First-principles data

formula; symmetry; system; functional; remark; result; experiment
Sn2HfS4Se2; C2/m, no. 12; lattice fixed to that of Sn2PtS4Se2; HSE06+D3(BJ); -; calculated Eg^dir 1.057 eV; -
Mn2FeAl3; P4/mmm, no. 123; -; PET-OMat-S (machine-learned potential); -; cell volume per atom 13 A^3/atom; -
C2HgN2S2; C2/m, no. 12; -; HSE06+D3; -; me* 0.82 mₑ; -
YBO2Se; Cmc2_1, no. 36; +1.2% axial strain in the [010] direction; GGA-PBEsol; doubtful; directional harmonic mean hole mass ⟨1/mh*⟩⁻¹ 0.664 mₑ; -
chalcopyrite copper aluminum diselenide; -; [001] axis strained by +1%, remaining dimensions unchanged; HSE06; -; "nearest-neighbor distance averaged over all atoms 2.418 angstrom; shortest Cu–neighbor distance in the first coordination shell 2.454 angstrom; longest center-to-vertex distance in the Cu coordination polyhedron 2.454 angstrom"; -
Ag2AlGaSSe3; P1, no. 1; -; M06-HF; -; calculated energy band gap 7.3 eV; -
BaYMn4P4; P4/mmm, no. 123; pressure: 3 GPa; HSE06; doubtful; cell volume per atom 19 A^3/atom; -
SrCaTiO4; Cmcm, no. 63; lattice fixed to that of SrCaGeO4; rigid-ion Morse (force field); -; K0 170 GPa; -
Hf3Rh; Pm-3n, no. 223; -; MS-B86bl; -; density of states N(E) averaged over approximately EF ± 0.2 eV 1.162 states/eV per atom; -
Pd3AgCu2Au2; R3m, no. 160; -; EAM (force field); without LO-TO splitting; top zone-centre optical mode 183 cm⁻¹; -
ZrFe2Ge; Fm-3m, no. 225; -; LDA; -; cell volume per atom 13 A^3/atom; -
Cd2ZnSe3; P3m1; -; MACE-MPA-0 (machine-learned potential); -; K0 44 GPa; -
Co3Ni2Cu2; R3m, no. 160; -; GGA-PBEsol; -; formation energy 0.0 eV per atom; -
MgNbRh2; Fm-3m, no. 225; lattice fixed to that of MgNbFe2; TPSS; -; calculated energy band gap 0.0 eV; -
Ca4Ti3O10; I4/mmm; -; r²SCAN; -; formation energy -3.4 eV per atom; Ca4Ti3O10 (Pbca): formation enthalpy = -5671.7 kJ/mol (298 K)
RbLiH2Br2Cl2; C2, no. 5; -; HSE06; -; calculated energy band gap 5.7 eV; -
TiGa7; Fm-3m, no. 225; under biaxial strain of -0.5% in the (001) plane; r²SCAN; -; "volumetric mass density 6.745 g/cm³; nearest-neighbor distance averaged over all atoms 2.847 angstrom; shortest Ga–neighbor distance in the first coordination shell 2.847 angstrom; longest center-to-vertex distance in the Ga coordination polyhedron 2.862 angstrom; perpendicular strain ε⊥ along the (001) normal 0.556 %"; -
SrCuSe2; Cmcm, no. 63; under biaxial strain of +2.4% in the (001) plane; SevenNet-l3i5 (machine-learned potential); -; cell volume per atom 28 A^3/atom; -
HfV2N2; Immm, no. 71; lattice fixed to that of HfTi2N2; r²SCAN; -; calculated energy band gap 0.0 eV; -
Ga4AlBAs4Sb2; Cm, no. 8; -; r2SCAN+SOC; -; directional harmonic mean hole mass ⟨1/mh*⟩⁻¹ 0.115 mₑ; -
Zr4HfAlN6; C2/m, no. 12; under biaxial strain of +0.5% in the (001) plane; HSE06; -; "density of states N(E) averaged over approximately EF ± 0.4 eV 0.207 states/eV per atom; E(ε) − E(0) 0.804 meV/atom; mean in-plane stress σ∥ (positive = tensile) 1.978 GPa"; -
Ga5P2BiSb2; R3m, no. 160; -; HSE06; -; calculated energy band gap 0.0 eV; -
YHg2Al2; I4/mmm; -; GGA-PBEsol; -; lowest zone-centre optic mode frequency (negative when imaginary) 40.91 cm⁻¹; -
CuAg3Zn2Si2S8; P1, no. 1; [010] axis strained by +2%, remaining dimensions unchanged; GGA-PBEsol; -; me* 0.19 mₑ; -
BaPbTi2O6; Amm2; +0.8% uniaxial strain along [010]; BLYP; -; calculated energy band gap 2.7 eV; -
CaB6 (calcium hexaboride); Pm-3m, no. 221; -; PET-MAD-S 1.6 (machine-learned potential); -; "Voigt–Reuss–Hill shear modulus 90.91 GPa; isotropic Young's modulus in the Voigt–Reuss–Hill (VRH) scheme 223.9 GPa; elastic stiffness constant C11 380.1 GPa; elastic stiffness constant C12 18.43 GPa; elastic stiffness constant C44 55.15 GPa; Poisson's ratio (Hill) 0.232"; Young's modulus = 451.11 GPa (293 K)
Ga2Se2Te; I4_1md, no. 109; under biaxial strain of +1% in the (100) plane; r²SCAN; -; cell volume per atom 30 A^3/atom; unstrained Ga2Se2Te (I41md): volume = 28.26 Å³/atom (diffraction)
PbSn2Se2Te; P3m1, no. 156; -; SCAN+rVV10; -; cell volume per atom 30 A^3/atom; -
Nb7C2N5; Immm, no. 71; Immm configuration, 48% heteroatomic pairs; GGA-PBEsol; -; density of states N(E) averaged over approximately EF ± 0.4 eV 0.458 states/eV per atom; -
PbP; R-3m, no. 166; -; r2SCAN+D3(BJ); -; "volumetric mass density 6.922 g/cm³; nearest-neighbor distance averaged over all atoms 2.644 angstrom; lattice constant a 4.069 angstrom; cell parameter along the c axis 23.91 angstrom; average Pb-site bond length (4 nearest neighbors) 2.758 angstrom"; -
Cd4S2SeTe; P3m1, no. 156; -2% axial strain in the [0001] direction; Stillinger-Weber (force field); -; lowest zone-centre optic mode frequency (negative when imaginary) 48.28 cm⁻¹; -
LuYAl6; P4/mmm, no. 123; -; PET-OMAD-S (machine-learned potential); -; formation energy -0.4 eV per atom; -